Task: estimate the SevenNet-l3i5 (machine-learned potential) result for Ag<sub>2</sub>LiAs (No. 225).
Answer: volume 17.3 Å³ per atom

Task: estimate the DFT-PBEsol result for C16 FeZr<sub>2</sub>.
Answer: volume 17.9 Å³ per atom
In experiments on it, the volume is 19.01 Å³/atom (diffraction).

Q: What does DFT-PBEsol give for ZnMg<sub>3</sub>S<sub>2</sub>Se<sub>2</sub> (No. 156) (on the lattice of Cd3ZnS2Se2)?
A: The calculated smallest direct gap is 1.742 eV.

Task: estimate the revTPSS result for Ti<sub>3</sub>LaSi<sub>4</sub> (No. 6) (-2.4% biaxial strain in the (010) plane).
Answer: density of states within about 0.2 eV of the Fermi level 0.578 states/eV per atom